Calculated properties

AuAg2Pd2 (Aea2)
functional: PBEsol
ρ_calc: 11.84 g/cm^3
mean nearest-neighbour distance: 2.642 angstrom
cell length a: 7.933 angstrom
unit-cell edge length b: 4.674 angstrom
lattice parameter c: 9.464 angstrom
avg. NN distance at the Pd site (10 neighbors): 2.748 angstrom

Cd1 Hg1 Se1 Te1 (Amm2), fixed HgZnSeTe cell
functional: PBEsol
near-Fermi-level density of states (DOS, window half-width ≈ 0.2 eV): 0.247 states/eV per atom
average v_F: 6.807 10⁵ m/s

N5 Nb3 Zr2 (R3̄m)
functional: PBE
cell length a: 3.170 angstrom
lattice parameter c: 38.91 angstrom
ρ_calc: 7.816 g/cm^3
mean nearest-neighbour distance: 2.234 angstrom

Pb1 S1 Se1 Zn1 (R3m)
functional: PBEsol
directional harmonic mean hole mass ⟨1/m_h*⟩⁻¹: 0.489 m_e

Cr3 N6 Nb2 W1 (Cmmm)
functional: PBEsol
ρ_calc: 8.832 g/cm^3
mean nearest-neighbour distance: 2.102 angstrom
cell length a: 4.263 angstrom
unit-cell edge length b: 12.79 angstrom
lattice parameter c: 4.205 angstrom
avg. NN distance at the Cr site (6 neighbors): 2.122 angstrom

ordered WS₁.₂₅Se₀.₇₅ (Pm)
functional: PBE+D3(BJ)
shortest center-to-vertex distance in the Se coordination polyhedron: 2.523 angstrom
maximum first-shell bond length around selenium: 2.530 angstrom

Bi4 Ge1 Te7 (P3̄m1), at a pressure of 2 GPa
functional: rev-vdW-DF2
calculated smallest direct gap: 0.329 eV
measured: Bi4 Ge1 Te7 (P-3m1) at ambient pressure: band gap = 0.22 eV (0 K, intrinsic conductivity against temperature)

Ca6AuSiN2 (Fm-3m)
functional: MACE-MPA-0 (machine-learned potential)
incompressibility: 56 GPa

CuSnO2 (P4mm)
functional: rev-vdW-DF2
average v_F: 3.448 10⁵ m/s

copper
functional: GFN1-xTB (tight binding)
isotropic shear modulus μ (Hill approximation): 17.89 GPa
polycrystalline Young's modulus (Hill): 49.58 GPa
elastic stiffness c11: 86.84 GPa
elastic stiffness c12: 64.76 GPa
elastic stiffness c44: 24.73 GPa
measured: shear modulus = 48 GPa (bulk), Young's modulus = 125 GPa (fcc, 298 K), C11 = 171 GPa (single crystal, 298 K), C12 = 123 GPa (fcc, single crystal, 298 K), C44 = 75.6 GPa (single crystal, 300 K, ultrasonic pulse-echo)

Co1 Fe1 La2 O6 (P4/mmm)
functional: PBE
atomic volume: 11 Å3/atom

TiNb5CN5 (P4mm)
functional: PET-OMat-S (machine-learned potential)
atomic volume: 11 Å3/atom

Ge2 Ta1 Zr1 (R3̄m)
functional: revPBE
formation energy: -0.3 eV atom⁻¹

Cd1 Fe1 O4 Pb2 (Pmmm)
functional: MACE-MPA-0 (machine-learned potential)
lowest optical-branch frequency at the BZ center (negative for an imaginary mode): -137.3 1/cm

ordered Ta₀.₄Nb₀.₆N (R3̄m)
functional: r2SCAN
near-Fermi-level density of states (DOS, window half-width ≈ 0.2 eV): 0.439 states/eV per atom

N2 Ta1 V1 (Imm2)
functional: r2SCAN
near-Fermi-level density of states (DOS, window half-width ≈ 0.2 eV): 0.067 states/eV per atom